Calculated properties

* O8TiV2W (space group P2/m, monoclinic), uniaxial strain ε = -1.5% along [001]: MACE-MPA-0 (machine-learned potential) V/N 11 Å3/atom
* AlCo5RuTa (space group Pmm2, orthorhombic): MACE-MPA-0 (machine-learned potential) ΔHf -0.2 eV atom⁻¹
* Co2GaSn (space group P4/mmm, tetragonal), at p = 3 GPa: LDA average vF 4.354 10⁵ m/s, largest single-site spin moment (m_max) 0.722 Bohr magnetons
* Cr3F12Rb2Tl (space group R-3m, rhombohedral): PBE+U ΔHf -3.0 eV atom⁻¹
* Mn2NiAuPb2 (space group R3m): LAK DOS near EF (about ±0.2 eV) 0.401 states/eV per atom, spin polarization near EF -0.66 %, largest single-site spin moment (m_max) 4.214 Bohr magnetons
* AgBiO2 (space group R-3m): optB88-vdW bulk modulus B 84 GPa
* Fe3InO6 (space group R3, rhombohedral), cell parameters taken from Fe3GaO6: PBE largest single-site spin moment (m_max) 3.739 Bohr magnetons
* B5LaP (space group P4mm, tetragonal): MACE-MPA-0 (machine-learned potential) ΔHf -0.4 eV atom⁻¹
* ScAl3O6 (space group R-3): HSE03 calculated minimum direct band gap 6.913 eV
* NaCl-type silver(I) chloride, uniaxial strain ε = -0.75% along [110]: PBEsol average electron effective mass 0.25 mₑ; vs lab value: unstrained AgCl (Fm-3m): electron mass = 0.302 m_e
* arsenic(III) sulfide (space group C2/m, monoclinic): rVV10 softest optical mode frequency at q = 0 (negative if unstable) 57.39 1/cm
* C2Co2LiO7 (space group Cc, monoclinic): PBE+U ΔHf -1.7 eV atom⁻¹